First-principles data

## ScHfNiRh5 (P4/mmm, No. 123)
DFT (r2SCAN) results
V/N: 14.5 A^3/atom

## Ga8P6Se2S (C2221, No. 20)
a calculation of effective masses (r2SCAN on HSE06's structure, without spin-orbit coupling) results
magnitude of the exchange splitting of the valence band edge: 0.00 eV

## RbSnF3 (Pmmn)
DFT (r2SCAN) results
E_form: -2.70 eV/atom

## YbSc2 (I4/mmm, No. 139)
DFT (r2SCAN) results
density ρ: 5.28 g/cm³
E_coh: 3.27 eV/atom
DOS at the Fermi level: 1.264 per eV per atom

## RbLiBr2 (Cmc21)
r2SCAN, of the electrons alone, at long wavelengths results
real part of the refractive index: 1.610
birefringence Δn: 0.002

## NaZr2N3 (Immm, No. 71)
DFT (r2SCAN) results
optical dielectric constant calculated with r2SCAN: 8.79

## Co3RhP8 (P1, No. 1)
DFT (r2SCAN) results
remark: without LO-TO splitting
highest-frequency Γ mode without LO–TO splitting: 491 cm^-1

## LaPb2 (Cmmm, No. 65)
isotropic Eliashberg theory in PBEsol results
isotropic Eliashberg Tc: 0.4 K

## lead(IV) fluoride (I4/mmm, No. 139)
DFT (r2SCAN) results
ion-clamped dielectric constant: 2.77
min. optical phonon freq. (Γ point): 114 cm^-1
ω_max(Γ) with LO–TO splitting: 633 cm^-1
1/ε∞ − 1/ε_0: 0.256

## Li6ZnSi3 (P-6m2, No. 187)
r2SCAN+rVV10 results
V/N: 16.1 A^3/atom

## InGeTe (P-3m1, No. 164), temperature: 600, doping: 20
a relaxation time of 10 fs in r2SCAN with spin-orbit coupling results
maximum n-type power factor at 600 K (τ = 10 fs): 6.1 μW/(cm K²)
(S²σ)_max for hole doping (CRTA, τ = 10 fs, T = 600 K): 7.2 μW/(cm K²)

## ZrSnTe (P4/nmm)
DFT (r2SCAN) results
density ρ: 7.60 g/cm³
formation energy with respect to competing phases: -34 meV atom⁻¹
E_coh: 4.50 eV/atom
DOS at the Fermi level: 0.20 per eV per atom
measured: density 7.826 g/cm³ (tetragonal, calculated from X-ray cell)

## tetragonal thallium indium telluride
r2SCAN+rVV10 results
V/N: 33.0 A^3/atom
measured: volume 32.38 Å³/atom (diffraction)

## PaCuP2 (P3m1, No. 156)
DFT (r2SCAN) results
calculated energy gap: 0.88 eV

## scandium thiophosphate (P4/nbm, No. 125)
r2SCAN+D4 results
E_form: -0.93 eV/atom

## KSnSeCl (Pmn21, No. 31)
r2SCAN+rVV10 results
calculated energy gap: 1.12 eV